crystal  space group  case  theory  calculated minimum direct band gap [eV]  expt.
InSnF5  Immm  -1.5% biaxial strain in the (001) plane  DD-RSH-CAM  5.701  -
GaAs  P42/mnm, #136  -  r2SCANh  1.509  GaAs (sphalerite, F-43m): band gap = 1.42 eV (298 K)
InGaSe3  P21/m, #11  -  HISS  1.706  -
ordered Cs0.5Rb0.5CaAs  P4mm, #99  with the lattice vectors of CsRbCa2P2  PBE0  3.171  -
ordered Mg0.5Zn0.5Te  R3m, #160  ε_biax = +1.5% in the (0001) plane  HLE17  1.894  -
rutile-type ZrO2  P42/mnm  -  HSEsol  5.245  ZrO2 (monoclinic, P21/c): smallest direct gap = 5.3 eV (electron energy loss spectroscopy)
K3Cu3Sb2  R-3m, #166  -  GGA-PBEsol  1.165  -
Rb2SnCl4Br2  I4/mmm, #139  -  HSE  3.181  -